First-principles data

Crystal; Space group; Case; Theory; Result; experimental value
Mg2GeSiN4; Pc, monoclinic; +1.5% [001] uniaxial strain; PBE; "length of lattice vector a 5.116 Å; b 6.544 Å; lattice parameter c 5.502 Å; ρ_calc 3.702 g/cm³; average nearest-neighbour interatomic distance 1.872 Å; d_min(Ge–first shell) 1.857 Å"; -
RhSi; P2_1/c, monoclinic; -1.5% (001) biaxial strain; PBE; "length of lattice vector a 4.538 Å; b 4.527 Å; lattice parameter c 5.674 Å; ρ_calc 8.174 g/cm³; average nearest-neighbour interatomic distance 2.411 Å; d_min(Rh–first shell) 2.411 Å"; "RhSi (P21/c): a = 4.588, b = 4.568, c = 5.535 Å (on the paper's own axes); unstrained RhSi (B20, P213): density 8.5 g/cm³ (X-ray density)"